Simulation summary

Q: What does RS-DDH give for PbSnS2 (Amm2) (-1% biaxial strain in the (001) plane)?
A: The computed min. direct gap is 1.066 eV.

Q: What does r²SCAN give for cubic FeCu2Ga (Fm-3m) (under 6 GPa)?
A: The DOS near EF (about ±0.2 eV) is 0.682 states/eV per atom, the average Fermi velocity is 4.173 10⁵ m/s, the spin polarisation in the vicinity of the Fermi level is -63.95 %, the C11 is 149.7 GPa, the C12 is 187.5 GPa and the C44 is 15.04 GPa.

Q: What does rev-vdW-DF2 give for ZrTiSe4 (P2/m)?
A: The average volume per atom is 23.2 Å3/atom.
Experiment gives ZrTiSe4 (P2/m) a volume of 23.13 Å³/atom (diffraction).

Task: estimate the r²SCAN result for AgYTe2 (I-42d).
Answer: effective mass of electrons 0.98 m_0

Task: estimate the r²SCAN result for magnetite (ferrosoferric oxide) (+2% axial strain in the [110] direction).
Answer: volumetric mass density 5.245 g/cm3, ⟨dNN⟩ 1.928 Å, min. Fe–1NN distance 1.879 Å, d_max from Fe to its first coordination shell 2.071 Å and mean transverse strain ε_trans -0.643 %
As measured, unstrained Fe3O4 (magnetite, Fd-3m) has a density of 5.2 g/cm³ (synthetic).

Task: estimate the r²SCAN result for tetragonal Y2MnNi4As3 (P-4m2).
Answer: DOS near EF (about ±0.2 eV) 0.537 states/eV per atom, spin polarisation in the vicinity of the Fermi level 11.30 % and maximum site-projected spin moment 3.792 μB

Q: What does SCC-DFTB+LJ (tight binding) give for C18H12N4 (P-1) (at 0.5 GPa) (remark: doubtful)?
A: The hole effective mass (harmonic mean over directions) is 3.225 m_0.

Task: estimate the PET-OMAD-S (machine-learned potential) result for rhombohedral Pd2S3 (R-3).
Answer: average volume per atom 17.9 Å3/atom